rhombohedral Al$_3$Hf$_2$Ni (space group R$\bar{3}$m) by r2SCAN -> compression modulus 140 GPa
trigonal Ba$_2$BrH$_3$ (space group P$\bar{3}$m1) by r2SCAN -> compression modulus 32 GPa
triclinic Cu$_3$Nb$_2$O$_8$ (space group P$\bar{1}$) by r2SCAN -> compression modulus 118 GPa
hexagonal MnRu$_3$Y$_2$ (space group P6$_3$/mmc) by r2SCAN -> compression modulus 135 GPa
Ni7B3 (space group P63mc) by r2SCAN -> compression modulus 244 GPa
orthorhombic Ni$_5$P$_2$Sc (space group Immm) by r2SCAN -> compression modulus 187 GPa
tetragonal Na$_2$OSb$_2$Sc$_2$ (space group I4/mmm) by r2SCAN -> compression modulus 49 GPa
cubic BaPo (space group Fm$\bar{3}$m) by r2SCAN -> compression modulus 28 GPa
orthorhombic Sb$_2$Se$_3$ by r2SCAN+rVV10 -> compression modulus 27 GPa; vs observed: bulk modulus 32.7 GPa (powder, pressure-volume equation of state)
Fe5Ni2 (space group C2/m) by r2SCAN -> compression modulus 183 GPa
cubic Cu$_5$Pd$_3$ (space group Im$\bar{3}$m) by r2SCAN -> compression modulus 172 GPa
FeSi-type OsSi (space group P213) by r2SCAN -> compression modulus 224 GPa
SrLaZnRuO6 (space group Pc) by r2SCAN -> compression modulus 156 GPa
trigonal ordered ZnTe$_{0.8}$Se$_{0.2}$ (space group P3m1) by r2SCAN+rVV10 -> compression modulus 54 GPa
monoclinic FeO$_6$Si$_2$Zn (space group C2/c) by r2SCAN+U -> compression modulus 96 GPa
Co2Al5 (space group P63/mmc) by r2SCAN -> compression modulus 146 GPa